Calculated properties

the (101) CuAl2-type NiZr₂ surface (4.0 Å thick film) was studied in PBEsol, where its work function equals 3.64 eV.
Within PBE, the (0001) β-Sn₃N₄ surface (8.7 Å thick film) is found to have a surface energy of 1.52 J/m2.
In the lab, CrCl3 (C2/m) shows an optical gap of 3.1 eV (monoclinic layered, optical transmission). CrCl3 (C2/m) was studied in HSE06, where its calculated band gap equals 3.79 eV.
the (100) ZnCd₄Te₅ surface (No. 44) (4.6 Å thick film) was studied in PBEsol, where its ionization energy equals 5.43 eV.
Within r2SCAN, SnTl₂Cl₆ (No. 139) (remark: doubtful) is found to have a hole mass (harmonic mean over directions) of 1.598 m_e.
A sheet of InGaS2 (P63mc) (3 layers) was studied in r2SCAN+D3(BJ) (remark: doubtful), where its ionization energy equals 6.63 eV.
Sb_As (next to 3 Hf and 3 Zr) in ZrHfAs₂ (No. 187) (x_Sb = 6.25%) was studied in PBE, where its lattice constant a equals 3.842 Å, its lattice constant c equals 12.90 Å, its mean distance from the doped site to its 6 nearest neighbours equals 2.828 Å and its change in volume per atom equals 1.533 %.
Experiment gives SnSe (alpha phase, Pnma) a band gap of 1.4 eV (few layers, film, 6 layers, 4.2 K, scanning tunneling spectroscopy). A freestanding sheet of alpha-SnSe (3L) was studied in HSE06@PBE (remark: doubtful: the step to a band edge, which was taken from another method's bands, may not hold here), where its calculated band gap equals 1.17 eV.
the (110) Pt₃Co₂Fe surface (No. 123) (3.8 Å thick film) was studied in PBEsol, where its mean distance to the nearest neighbour equals 2.476 Å, its distance between the film's outermost nuclei equals 1.869 Å and its shortest distance between two atoms equals 2.385 Å.
Neutral v_O (next to 2 Sn and 1 Ti) in SnTiO₄ (No. 31) (relative to the pure elements, supercell of 24 atoms) was studied in SevenNet-l3i5 (machine-learned potential), where its defect formation energy equals 3.85 eV.
Within HSE06@PBE, SnHf₂SiO₈ (No. 35) is found to have a calculated widest gap near the Fermi level of 4.832 eV and a calculated gap between filled and empty levels of 4.832 eV.
As measured, Mo (Im-3m) has a bulk modulus of 272.5 GPa (298 K, isothermal). Within r2SCAN, Mo is found to have a bulk modulus of 272 GPa.